We ran PBEsol+SOC on intermetallic Co6PdNi (space group Pmm2) and found that its net spin moment is 1.35 Bohr magnetons per atom.

We ran OFR2 on the samarium cobalt boride SmCo3B2 (space group P6/mmm) and found that its net spin moment is 1.00 Bohr magnetons per atom. When it is measured, the saturation moment per atom is 0.03 μB (powder, 4.2 K, magnetization in fields to 5 T).

When Co5Si6 (space group Immm) is calculated with r2SCAN, the net spin moment is 0.29 Bohr magnetons per atom.

When intermetallic PuAl2 (space group Cmmm) is calculated with r2SCAN, the net spin moment is 0.00 Bohr magnetons per atom.

We ran PBEsol+SOC on Ti2Mn2VNiAl2 (space group P-4m2) (remark: doubtful) and found that its net spin moment is 0.27 Bohr magnetons per atom.

We ran r2SCAN on the hafnium niobium vanadium nitride HfNbV2N4 (space group P4/mmm) and found that its net spin moment is 0.49 Bohr magnetons per atom.

When the manganese antimonide Mn3Sb (space group Cmcm) (on the lattice of Mn3As) is calculated with r2SCAN, the net spin moment is 2.65 Bohr magnetons per atom.

When the uranium cobalt silicide UCo2Si2 (space group Fmmm) is calculated with PBEsol+SOC, the net spin moment is 0.00 Bohr magnetons per atom.